DFT results

Compound & Space group & Case & Theory & Remark & Result & experimental value \\
\hline
Ag6AlSn3 & Cm & - & PET-OMAD-S (machine-learned potential) & - & energy of formation 0.0 eV/atom & - \\
Sr₄Pd₈Bi₃Sb & Fmm2 & -3% biaxial strain in the (010) plane & DFT-PBEsol & - & volume 23 Å³/atom & - \\
Pb3MgSnSe5 & R-3m & R-3m order with 0% unlike pairs & DFT-r2SCAN & - & energy of formation -0.7 eV/atom & - \\
HgGaSe₂ & I4/mcm & at 8 GPa & DFT-PBEsol & - & volume 20 Å³/atom & - \\
HgPtF₆ & R3̄ & - & DFT-PBEsol & - & mean electron mass 2.41 m_e & - \\
MnFe₃Co₃Pt & P4mm & -1% biaxial strain in the (001) plane & DFT-PBEsol & not the ground state & volume 12 Å³/atom & - \\
RuF₂I₂ & Cmmm & - & vdW-DF2 & - & largest spin moment on one atom 1.318 μB & - \\
TiIrCuAl5 & P3m1 & +3% biaxial strain in the (0001) plane & DFT-PBEsol & - & density of states within about 0.2 eV of the Fermi level 0.550 states/eV per atom; energy relative to the unstrained cell 16.77 meV/atom; mean in-plane stress, positive in tension 5.993 GPa & - \\
AlB2-type CrB₂ & P6/mmm & - & DFT-HSE06 & - & bulk modulus 227 GPa & bulk modulus = 240.2 GPa (single crystal, 300 K, rectangular parallelepiped resonance) \\
C₁₄H₂₄Ge₂ & C2/m & - & rVV10 & - & volume 10 Å³/atom & - \\
ordered In₀.₇₅Ga₀.₂₅As₀.₅Sb₀.₅ & Amm2 & +2% biaxial strain in the (010) plane, other dimensions held & r2SCANh & - & calculated smallest direct gap 0.245 eV & - \\
IrPt3 & Pm-3m & - & rMS-RPBEl & doubtful & density of states within about 0.2 eV of the Fermi level 1.496 states/eV per atom; mean Fermi velocity 3.371 10⁵ m/s & - \\
CoPtRu2Si5 & P3m1 & - & OFR2 & doubtful: it includes the strain energy of another functional's geometry & energy of formation -0.3 eV/atom & - \\
NiCu₆Al₇ & P2/m & - & DFT-PBEsol & - & energy of formation -0.3 eV/atom & - \\
InSbTe₃ & Cm & - & r2SCAN+D3(BJ) & - & density of states within about 0.4 eV of the Fermi level 0.139 states/eV per atom; energy relative to the Cmc21 order 6.888 meV/atom & - \\
Mo₂CoAg & Pmm2 & - & EAM (force field) & - & lowest optical phonon at the zone centre (negative if imaginary) 40.80 cm⁻¹ & - \\
POF & P21 & +2.4% uniaxial strain along [001] & rVV10 & - & volume 16 Å³/atom & - \\
KZnCl₃ & Pm3̄m & - & SevenNet-l3i5 (machine-learned potential) & - & bulk modulus 34 GPa & - \\
ZrPdSi & P-62m & - & DFT-PBEsol & - & energy of formation -1.0 eV/atom & - \\
C₅H₄N₂O₂ & P2₁/m & at 1 GPa & r2SCAN+rVV10 & - & volume 9 Å³/atom & C5H4N2O2 (P21/m) at ambient pressure: volume = 10.17 Å³/atom (293 K, diffraction) \\
Y5TiZn6 & Immm & - & DFT-HSE06 & - & density of states within about 0.4 eV of the Fermi level 0.637 states/eV per atom & - \\
Y2TaMoCSi2 & Cm & on the lattice of Y2CrMoCSi2 & DFT-r2SCAN & - & mean distance to the nearest neighbour 2.247 Å; mean distance from the Ta site to its first shell of neighbours 2.001 Å & - \\
Ta₉Ir & C2/m & -1% uniaxial strain along [010] & DFT-PBEsol & - & volume 17 Å³/atom & - \\
CaRuN3 & Cmcm & - & DFT (LDA) & doubtful: it includes the strain energy of another functional's geometry & energy of formation -0.5 eV/atom & - \\